First-principles data

Compound  Symmetry  Case  Theory  Result  experiment
Pd₂ThY  Pmc2₁, No. 26  -  r2SCAN  volume 23.4 Å³/atom  -
ordered ScSe₀.₇₅S₀.₂₅  Cmmm, No. 65  -  r2SCAN  shear modulus 47 GPa; Young's modulus 121 GPa  -
Ba2Ga6O11  Pnnm  -  HSE06  volume 13.6 Å³/atom  -
RuMg₁₅Si₁₆O₄₈  Cm, No. 8  -  r2SCAN  formation energy -2.74 eV/atom  -
CoSc₂Si₂  C2/m, No. 12  -  r2SCAN  volume 16.1 Å³/atom  -
HgCd2S3  Cc  Cu on Cd's site  r2SCAN+rVV10, against HSE06's band edges  defect's acceptor level, above the valence-band top 0.94 eV; defect's deepest level, from the nearer band edge 0.58 eV; peak of the defect's emission 0.39 eV; defect's classical barrier to capture 0.20 eV  -
MgMoO4  I41/a  -  HSE06  volume 11.0 Å³/atom  MgMoO4 (C2/m): volume 13.23 Å³/atom (293 K, diffraction)
CaCrTeO6  P-31c  -  HSE06  calculated least direct gap 2.84 eV; calculated band gap with spin-orbit coupling 2.78 eV  -